First-principles data

HSEsol gives a sheet of GaS (two layers, turned 180°, S over S) an ionization potential of 6.65 eV. GGA-PBE predicts that HfGe (space group P63/mmc) has a volume of 21.1 Å³/atom. r2SCAN+rVV10 gives Fe2Co3Ni3 (space group P-4m2) (remark: doubtful: it includes the strain energy of another functional's geometry) a formation energy of -0.08 eV/atom. PBE+D3(BJ) gives a sheet of VS2 (two layers, parallel, S over V) a lattice constant a of 3.137 Å, a mean distance to the nearest neighbour of 2.343 Å, a height between the outermost atoms of 8.775 Å and a spacing of the two layers' centres of 5.789 Å. GGA-PBE predicts that Zn2SSe (space group P-4m2) has a formation energy of -0.75 eV/atom. r2SCAN+rVV10 predicts that an isolated sheet of WSSe (double layer, interlayer rotation 180°, S at the W top site) has a calculated band gap of 1.15 eV. GGA-PBEsol gives a sheet of IrO2 a work function of 6.38 eV. GGA-PBEsol predicts that Cs2AgAuO2 (space group C2/m) (superlattice period 1 + 1) has a volume of 29.6 Å³/atom. GGA-PBEsol gives IrPtCo2Si4 (space group Pm) (superlattice period 2 + 2) a density of states within about 0.4 eV of the Fermi level of 0.356 states/eV per atom. GGA-PBE predicts that V2TaTiC4 (space group P2/m) (1 + 1 superlattice) has a mean distance from Ta to its 6 nearest neighbours of 2.184 Å and a mean distance from Ti to its 6 nearest neighbours of 2.167 Å. GGA-PBE predicts that Cu2TaNbO6 (space group R-3) (superlattice period 1 + 1) has an electron effective mass of 0.57 m_e. GGA-PBE gives Nb4AlGaC2 (space group P-3m1) (superlattice period 2 + 2) a volume of 14.6 Å³/atom. HSE predicts that an isolated sheet of InTe (2L, θ = 180°, Te atop Te) has an electron affinity of 3.67 eV. GGA-PBEsol gives Cd2MgZnTe4 (space group P2221) (superlattice period 2 + 2) a mean distance from Mg to its 4 nearest neighbours of 2.771 Å. GGA-PBE gives IrNi2Cu3 (space group P3m1) a magnetic moment of 0.20 μB/atom. r²SCAN gives an isolated sheet of TaS2 (remark: doubtful: it includes the strain energy of another functional's geometry) a formation energy of -1.18 eV/atom. r²SCAN gives CdZn3S2Te2 (space group P3m1) a formation energy of -0.64 eV/atom. When Li2SrNb2O7 (I4/mmm) is measured, the volume is 11.76 Å³/atom (diffraction). AM05 predicts that Li2SrNb2O7 (space group I4/mmm) has a volume of 11.9 Å³/atom. MACE-MPA-0+D3(BJ) (machine-learned potential) predicts that AlGaP2 (space group P-4m2) (superlattice period 3 + 3) has an elastic Debye temperature of 437.4 K. PET-OMat-S (machine-learned potential) predicts that CaIn2 (space group Fd-3m) has a formation energy of -0.38 eV/atom. DFT-LDA predicts that Zr2CN (space group P-6m2) has a density of states within about 0.4 eV of the Fermi level of 0.266 states/eV per atom. GGA-PBEsol predicts that In3NPSb (space group P3m1) has a formation energy of 0.16 eV/atom. PBE+D3(BJ) gives a sheet of Y2Te2Se (two layers, turned 180°, Te over Te) a lattice constant a of 4.196 Å, a mean distance to the nearest neighbour of 2.959 Å, a height between the outermost atoms of 17.60 Å and a spacing of the two layers' centres of 10.66 Å. GGA-PBE gives K2ClBr (space group R-3m) an electron effective mass of 0.42 m_e.